Formula & Space group & Case & Method & Remark & Result & experiment \\
\hline
In4NAs3 & Pmm2 & +2% biaxial strain in the (010) plane, other dimensions held & DFT (LDA) & doubtful: the average over energy may be far from the value at the Fermi level itself, and can even change the other way & electronic DOS in a window of about ±0.2 eV centered on the Fermi energy 0.054 states/eV per atom & - \\
Ga$_{3}$AlO$_{6}$ & Cm, No. 8 & - & DFT-r2SCAN & - & calculated band gap E$_{g}$ 3.46 eV & Al0.5Ga1.5O3 (alloy, monoclinic beta, C2/m): band gap 5.15 eV (film, XPS energy loss onset) \\